Calculated properties

compound	space group	system	theory	remark	result	observed
strontium nickel phosphide SrNiP₆	C2/m	-	SOGGA	-	ΔE_f -0.4 eV atom⁻¹	-
PbGe₃Se₂Te₂	Fmm2	-	HSE06	-	electron band mass 0.20 m_0	-
Sn₂TeO₆	P-31m	-	r²SCAN+D3(BJ)	-	ΔE_f -1.3 eV atom⁻¹	-
potassium copper titanium selenide K₂Cu₂TiSe₄	C222	-	SevenNet-l3i5+D3(BJ) (machine-learned potential)	-	bulk modulus K 33 GPa	-
lithium tin fluoride Li₂SnF₆	P321	+2% (10-10) biaxial strain, out-of-plane dimension fixed	HSE06	doubtful	harmonic mean of the directional hole effective masses 6.634 m_0	-
Cd2Zn4S5Te	P3	-1.5% biaxial strain in the (0001) plane	PBEsol	-	cell volume per atom 22 Å³ per atom	-
lithium chromium sulfide LiCrS₂	C2/m	at 6 GPa	PBEsol	-	maximum atom-resolved spin moment 2.446 Bohr magnetons	LiCrS2 (phase not stated) at ambient pressure: ordered moment = 2.26 μB (for Cr, 4.2 K)
intermetallic MgYRh₂Sn₂	P-3m1	-	MACE-MPA-0 (machine-learned potential)	-	bulk modulus K 93 GPa	-
Mg3Pd4Cd2	P-3m1	on the lattice of Mg3Pd4In2	PBEsol	-	computed E_gap 0.0 eV	-
C20H8S2	P21/c	at 3 GPa	HSE06+D3(BJ)	-	computed smallest direct gap 2.528 eV	-
SnGeO₃	R-3	uniaxial strain ε = -1% along [11-20]	HSE06	-	computed E_gap 2.7 eV	-
iron selenide Fe₃Se₄	C2/m	-3% uniaxial deformation along [100], cell otherwise fixed	PBEsol	doubtful	strain energy 6.075 meV per atom	-
C8H16N2O8S2	P-1	at 4.5 GPa	r²SCAN+D3(BJ)	-	cell volume per atom 8 Å³ per atom	C8H16N2O8S2 (P-1) at ambient pressure: volume = 9.32 Å³/atom (295 K, diffraction)
intermetallic CaLaZn	I4mm	uniaxial strain ε = +1.6% along [100]	MACE-MPA-0 (machine-learned potential)	-	cell volume per atom 31 Å³ per atom	-
Ta4AlW5	P4/mmm	+1.2% biaxial strain in the (100) plane	PBEsol	-	computed E_gap 0.0 eV	-
iron nickel cobalt nitride FeNi₂Co₉N₃	P-3m1	-	r²SCAN	-	crystal density 8.104 g/cm^3; mean nearest-neighbour distance 2.000 Å; lattice parameter a 5.245 Å; length of lattice vector c 6.414 Å; ⟨d⟩ from the Ni site to its 12 NNs 2.628 Å	-